DFT results

When ordered Si2.5Ge0.5N4 [Cc] (uniaxial strain ∥ [100]: -2.4%) is calculated with r²SCAN, the lattice parameter along the a axis is 7.618 Å, the unit-cell edge length b is 13.65 Å, the cell parameter along the c axis is 5.704 Å, the mass density is 3.640 g/cc, the mean distance to the closest neighbouring atom is 1.729 Å and the shortest N nearest-neighbour distance is 1.716 Å.

We ran GGA-PBE on RuNbO4 [Cmmm] and found that its lattice parameter along the a axis is 6.697 Å, its unit-cell edge length b is 6.736 Å, its cell parameter along the c axis is 3.047 Å, its mass density is 6.233 g/cc, its mean distance to the closest neighbouring atom is 2.014 Å and its shortest O nearest-neighbour distance is 2.006 Å.

When YSc2N3 [P-3m1] (uniaxial strain ∥ [1-100]: -0.8%) is calculated with GGA-PBE, the lattice parameter along the a axis is 3.272 Å, the cell parameter along the c axis is 8.063 Å, the mass density is 4.880 g/cc, the mean distance to the closest neighbouring atom is 2.298 Å, the shortest Y nearest-neighbour distance is 2.380 Å and the d_max from Y to its first coordination shell is 2.388 Å.

When BN [Fmm2] is calculated with rVV10, the lattice parameter along the a axis is 2.518 Å, the cell parameter along the c axis is 4.355 Å, the mass density is 2.264 g/cc and the mean distance to the closest neighbouring atom is 1.452 Å. In experiments on BN (phase not stated), the density is 2.27 g/cm³ (ceramic).

When Ga2AlAs3 [Cm] (-1% uniaxial strain along [100]) is calculated with GGA-PBE, the lattice parameter along the a axis is 20.93 Å, the unit-cell edge length b is 4.088 Å, the cell parameter along the c axis is 7.040 Å, the mass density is 4.563 g/cc, the mean distance to the closest neighbouring atom is 2.481 Å and the shortest As nearest-neighbour distance is 2.472 Å.

We ran PBE+D3(BJ) on Mo2S3Te [P3m1] and found that its lattice parameter along the a axis is 3.230 Å, its cell parameter along the c axis is 12.46 Å, its mass density is 6.131 g/cc, its mean distance to the closest neighbouring atom is 2.458 Å, its shortest S nearest-neighbour distance is 2.397 Å and its d_max from S to its first coordination shell is 2.420 Å.

When MgVO3 [Pm-3m] is calculated with GGA-PBE, the lattice parameter along the a axis is 3.746 Å, the mass density is 3.894 g/cc and the mean distance to the closest neighbouring atom is 2.028 Å.

When Mo2S3Se [P3m1] (at 1.5 GPa) is calculated with r2SCAN+D3(BJ), the lattice parameter along the a axis is 3.187 Å, the cell parameter along the c axis is 12.24 Å, the mass density is 5.660 g/cc, the mean distance to the closest neighbouring atom is 2.417 Å and the average distance from the Mo site to its 6 nearest neighbors is 2.427 Å.

When TaNb2C3 [Immm] (+0.5% equibiaxial strain in (001)) is calculated with GGA-PBE, the lattice parameter along the a axis is 3.187 Å, the unit-cell edge length b is 4.497 Å, the cell parameter along the c axis is 9.488 Å, the mass density is 9.838 g/cc, the mean distance to the closest neighbouring atom is 2.240 Å and the shortest Ta nearest-neighbour distance is 2.230 Å.

When Pt5Pd3Si8 [Pm] (uniaxial strain ∥ [001]: +2%) is calculated with GGA-PBEsol, the lattice parameter along the a axis is 5.531 Å, the unit-cell edge length b is 3.531 Å, the cell parameter along the c axis is 12.17 Å, the mass density is 10.61 g/cc, the mean distance to the closest neighbouring atom is 2.426 Å and the shortest Pt nearest-neighbour distance is 2.417 Å.

When ZrPCl [P3m1] (+0.8% biaxial strain in the (0001) plane) is calculated with PBE+D3(BJ), the lattice parameter along the a axis is 3.691 Å, the cell parameter along the c axis is 5.900 Å, the mass density is 3.760 g/cc, the mean distance to the closest neighbouring atom is 2.581 Å, the shortest Zr nearest-neighbour distance is 2.509 Å and the d_max from Zr to its first coordination shell is 2.724 Å.

When MgNd2Cu2 [P4/mbm] is calculated with GGA-PBEsol, the lattice parameter along the a axis is 7.563 Å, the cell parameter along the c axis is 3.884 Å, the mass density is 6.576 g/cc, the mean distance to the closest neighbouring atom is 2.807 Å, the shortest Nd nearest-neighbour distance is 2.944 Å and the d_max from Nd to its first coordination shell is 2.974 Å. Experimentally, it has a = 7.783, c = 3.84 Å (X-ray diffraction).

We ran GGA-PBE on L12 Fe3Ga (NM calculation) and found that its lattice parameter along the a axis is 3.575 Å, its mass density is 8.624 g/cc and its mean distance to the closest neighbouring atom is 2.528 Å. When Fe3Ga (Pm-3m) is measured, a = 3.679 Å (diffraction).

We ran GGA-PBEsol on silicon pyrophosphate [P63/m] and found that its lattice parameter along the a axis is 4.739 Å, its cell parameter along the c axis is 12.05 Å, its mass density is 2.862 g/cc and its mean distance to the closest neighbouring atom is 1.550 Å. Measurements on SiP2O7 (AIII, monoclinic, P21/c) find a density of 3.046 g/cm³ (single crystal, X-ray density, X-ray diffraction).

When ordered Ga0.25Al0.75Sb [P-4m2] (at p = 8 GPa) is calculated with LDA, the lattice parameter along the a axis is 4.171 Å, the cell parameter along the c axis is 11.75 Å, the mass density is 5.180 g/cc, the mean distance to the closest neighbouring atom is 2.548 Å, the shortest Sb nearest-neighbour distance is 2.537 Å and the d_max from Sb to its first coordination shell is 2.556 Å.

When Mg3Be3Zn2S8 [C2/m] is calculated with GGA-PBE, the lattice parameter along the a axis is 24.80 Å, the unit-cell edge length b is 3.476 Å, the cell parameter along the c axis is 6.610 Å, the mass density is 2.887 g/cc, the mean distance to the closest neighbouring atom is 2.266 Å and the ∠(a, c) of the conventional cell is 100.3 degrees.